| formula | symmetry | theory | remark | result | lab value |
|---|---|---|---|---|---|
| Im-3m Ta(100) on Fm-3m PbSe(100) | - | r2SCAN+rVV10 with HSE06 band edges | this method failed a lab check: a barrier's change between two metals on one substrate | p-type Schottky barrier height 0.313 eV | - |
| In0.5625Al0.375Ga0.0625P/In0.125Al0.875As0.75P0.25 (substrate: Al0.5625Ga0.4375As(001)) | - | HSE06 + SOC | - | conduction band offset (In0.125Al0.875As0.75P0.25 relative to In0.5625Al0.375Ga0.0625P) -0.145 eV; valence band offset (In0.5625Al0.375Ga0.0625P relative to In0.125Al0.875As0.75P0.25) -0.117 eV; computed bandgap of In0.5625Al0.375Ga0.0625P 2.23 eV; computed bandgap of In0.125Al0.875As0.75P0.25 1.96 eV | - |
| Fm-3m Pt(100) on Pnna GeAsSe(001) | - | r2SCAN+rVV10 | - | shortest nearest-neighbor distance across the interface 2.38 angstrom; interface dipole barrier 0.807 eV | - |
| monoclinic O6Si2Ti | C2/c, No. 15 | r²SCAN | - | atomic volume 12 Å^3/atom | - |
| cubic Si (110) covered by orthorhombic PtF4 (010), coincidence cell 4 | - | r2SCAN+rVV10 with HSE06 band edges | - | valence band offset (PtF4 relative to Si) -0.875 eV; conduction band offset (PtF4 relative to Si) 1.31 eV | - |
| L12 VIr3 (110)/cubic MgSe2 (110) stack | - | r2SCAN+rVV10 with HSE06 band edges | this method failed a lab check: a barrier's change between two metals on one substrate | n-type Schottky barrier height 1.42 eV; p-type Schottky barrier height 1.25 eV | - |
| rhombohedral Pb2SeTe | R-3m, No. 166 | HSE | - | computed min. direct gap 0.94 eV; computed fundamental gap including spin–orbit effects 0.20 eV | PbSe0.5Te0.5 (alloy, Fm-3m): band gap = 0.3 eV (300 K, optical gap) |
| orthorhombic Si2CN4 (100) covered by cubic BAs (110) | - | r2SCAN+rVV10 with HSE06 band edges | - | valence band offset (BAs relative to Si2CN4) 2.48 eV; conduction band offset (BAs relative to Si2CN4) -1.53 eV | - |
| cubic GaAs (110) covered by bcc Mo (110) | - | r2SCAN+rVV10 | this method failed a lab check: work of separation | work per unit area to separate the interface into two free surfaces 2.77 J m-2 | - |
| cubic InP (111)B covered by hexagonal CuI (10-10) | - | r2SCAN+rVV10 with HSE06 band edges | - | valence band offset (CuI relative to InP) -0.0402 eV; conduction band offset (CuI relative to InP) 1.17 eV | - |
| tetragonal CuGaS2 (101) covered by cubic antiperovskite Ca3PN (110) | - | r2SCAN+rVV10 with HSE06 band edges | - | valence band offset (Ca3PN relative to CuGaS2) 1.61 eV; conduction band offset (Ca3PN relative to CuGaS2) 1.05 eV | - |
| Pd(001) on Sr-ended SrHfO3(010) (orthorhombic perovskite structure) | - | r2SCAN+rVV10 | - | interfacial separation 2.31 angstrom | - |